Simulation summary

Compound, Symmetry, System, experiment, Functional, Theoretical band gap [eV]
indium monosulfide, -, "2D sheet, uniaxially strained by +1.5% along a shortest lattice vector", -, HSE06@PBE, 2.65
lanthanum scandate, P3m1, same cell size and shape as LaLuO3, unstrained LaScO3 (Pnma): band gap 6.0 eV (onset of optical conductivity), DFT (PBEsol), 3.42
ordered Hg0.5Zn0.5S, P6_3mc, -, -, PBEsol+D3(BJ)+U, 0.38
niobium carbide, P-6m2, -, "NbC (NaCl type, Fm-3m): band gap 0 eV (a metal, no gap)", PBE+SOC, 0.00
Ta2N2PI, Pc, -, -, DFT (PBEsol), 0.00
SrHfRu2Si2, P4mm, -, -, DFT (PBE), 0.00
ordered Al0.2Ga0.8, P4/nbm, -, -, DFT (PBEsol), 0.00
InGaS3, R3c, (0001)-plane biaxial strain: -1.5%, unstrained InGaS3 (P61): band gap 2.73 eV (imaging spectroscopic ellipsometry), PBE0, 2.05
NaLiBi2O6, R3, -, -, DFT (PBEsol), 0.64
SrRuO3, I4/mcm, +2% biaxial strain in the (001) plane, "unstrained SrRuO3 (Pnma): band gap 0 eV (a metal, no gap)", DFT (PBE), 0.00
In3Ga5N4As4, P3m1, -, -, DFT-LDA, 0.00
LaBiAl2O6, P-3m1, on the lattice of LaLuAl2O6, -, rSCAN, 2.56